Computed values

Calculations on HfNbSi4 (Amm2) with PET-OMat-S (machine-learned potential) yield a V/N of 15.7 Å^3/atom.

With HSE06@PBE, we obtain for Sn₂Pb₆Se₅Te₃ (Pm, monoclinic) a calculated bandgap energy of 0.61 eV.

Calculations on GeSb2S2Te2 (I-4m2) with PET-MAD-S 1.6 (machine-learned potential) yield a ΔEf of 0.00 eV per atom.

With DFT (PBEsol), we obtain for Ga₂AlBN₄ (Pm, monoclinic) a ΔEf of -0.83 eV per atom.

Calculations on Y3AlN4 (Cm) with MACE-MPA-0 (machine-learned potential) yield a V/N of 16.0 Å^3/atom.

With DFT (LDA), we obtain for BiGe₂InTe₅ (P3m1, trigonal) a ΔEf of -0.16 eV per atom.

Calculations on Pb₃Si₃N₈ (P6̄, hexagonal) with MACE-MPA-0+D3(BJ) (machine-learned potential) yield a minimum optical phonon frequency ω_min at the Γ point (imaginary modes negative) of -127.4 cm^-1.

With PW91, we obtain for RhPt (P4/mmm, tetragonal) ((110) biaxial strain, ε = -0.8%) a calculated bandgap energy of 0.00 eV.

Calculations on TiAl₅ (P3̄m1, trigonal) with DFT (PBEsol) yield an a-axis length of 2.872 angstrom, a lattice constant c of 27.29 angstrom, a mass per unit volume of 3.113 g/cm³ and an average distance from each atom to its closest neighbor of 2.801 angstrom.

With r2SCAN+rVV10, we obtain for Ge₂Ga₂Te₅ (P3̄m1, trigonal) ((0001) biaxial strain, ε = +2%) a V/N of 27.5 Å^3/atom.

With DFT (PBE), we obtain for AuSbSSe (Amm2) (at 0.5 GPa) a DOS within ~0.2 eV of EF of 0.237 states/eV per atom and an average vF of 8.139 10⁵ m/s.

When CaRuO3 (Pnma) is measured, the volume is 11.29 Å³/atom (diffraction). Calculations on cubic CaRuO₃ with DFT (r2SCAN) (remark: not the ground state) yield a V/N of 11.9 Å^3/atom.

Calculations on SnGe₇Se₈ (Cm, monoclinic) with rVV10 yield a ΔEf of -0.29 eV per atom.

With DFT (r2SCAN), we obtain for ZrSe2 (P21/c) a shortest interatomic distance involving Zr of 2.622 angstrom.

With GFN1-xTB (tight binding), we obtain for osbornite (TiN) ([001] axis strained uniaxially by -2%) an E(ε) − E(0) of 2.889 meV atom⁻¹ and a uniaxial normal stress (compression negative) of -5.606 GPa.

With DFT (LDA), we obtain for dyscrasite (Ag₃Sb) (Pmm2, orthorhombic) a DOS within ~0.2 eV of EF of 0.265 states/eV per atom and an average vF of 9.514 10⁵ m/s.

With PBE+D3(BJ), we obtain for HfPt₃SSe₇ (Pm, monoclinic) a ΔEf of -0.57 eV per atom.

With rev-vdW-DF2, we obtain for WMo₂VTe₈ (Pmm2, orthorhombic) a ΔEf of -0.20 eV per atom.

Calculations on GeSn₃O₈ (P2/m, monoclinic) with DFT (r2SCAN) yield a CBM effective mass of 0.22 m₀.

Calculations on In₂SeS (P3̄m1, trigonal) ((0001) biaxial strain, ε = +0.5%) with PBEsol+D3(BJ) yield a V/N of 26.5 Å^3/atom.

Calculations on BaZrTe₃ (P6₃/mmc, hexagonal) with PET-OMat-S (machine-learned potential) yield a V/N of 35.1 Å^3/atom.

Calculations on BiBr (C2/m) with r2SCAN+D3(BJ) yield a minimum optical phonon frequency ω_min at the Γ point (imaginary modes negative) of 24.86 cm^-1.

Experimentally, unstrained SrTiO3 (Pm-3m) has a volume of 11.85 Å³/atom (diffraction). With DFT (r2SCAN), we obtain for tausonite (SrTiO₃) ((001) biaxial strain, ε = +0.75%) a V/N of 12.1 Å^3/atom.

With PET-MAD-S 1.6 (machine-learned potential), we obtain for V₂Se₈I (I422, tetragonal) a modulus of rigidity (Hill average) of 8.15 GPa, a VRH Young's modulus of 21.63 GPa, an elastic stiffness constant C11 of 27.39 GPa, an elastic stiffness constant C12 of 12.56 GPa, an elastic stiffness constant C13 of 5.67 GPa and an elastic stiffness constant C33 of 106.9 GPa.

Calculations on In4Al2P3Sb3 (P3m1) with DFT (PBEsol) yield a ΔEf of -0.14 eV per atom.

Calculations on Ag₃Al₅ (P4/mmm, tetragonal) with EAM (force field) yield an elastic stiffness constant C44 of 35.07 GPa, a ν_VRH of 0.371, a longitudinal sound velocity vl (polycrystalline) of 4.950 km/s, a polycrystalline transverse sound velocity of 2.244 km/s and a θD^el of 294.7 K.

With MACE-MPA-0 (machine-learned potential), we obtain for ZrHfN₂ (P4/mmm, tetragonal) an elastic stiffness constant C44 of 99.59 GPa, a ν_VRH of 0.298, a longitudinal sound velocity vl (polycrystalline) of 6.463 km/s, a polycrystalline transverse sound velocity of 3.466 km/s and a θD^el of 504.2 K.

With DFT (PBEsol), we obtain for NbReS₄ (P3̄m1, trigonal) a magnetic moment of 0.04 μ_B/atom.

Calculations on NbW (Cmmm, orthorhombic) (6 GPa) with DFT (PBE) yield a V/N of 16.5 Å^3/atom.

Calculations on Pb₂MgMoO₆ (I4/m, tetragonal) (under biaxial strain of -3% in the (001) plane, other dimensions fixed) with HSE06@PBE yield a calculated bandgap energy of 2.72 eV.

With PET-OMat-S (machine-learned potential), we obtain for NbCoAl (Amm2, orthorhombic) ([010] axis strained uniaxially by +0.5%) an E(ε) − E(0) of 0.259 meV atom⁻¹ and a uniaxial normal stress (compression negative) of 1.228 GPa.

In the lab, Co (Fm-3m) shows a Young's modulus of 199.7 GPa (β (fcc), 298 K) and a C11 of 225 GPa (298 K). In the lab, Co (hcp, P63/mmc) shows a shear modulus of 76.4 GPa. Calculations on Co (Fm-3m) with DFT (PBE) yield a DOS within ~0.2 eV of EF of 1.147 states/eV per atom, an average vF of 3.822 10⁵ m/s, a spin polarisation near the Fermi level of -73.71 %, a modulus of rigidity (Hill average) of 99.94 GPa, a VRH Young's modulus of 260.9 GPa and an elastic stiffness constant C11 of 300.7 GPa.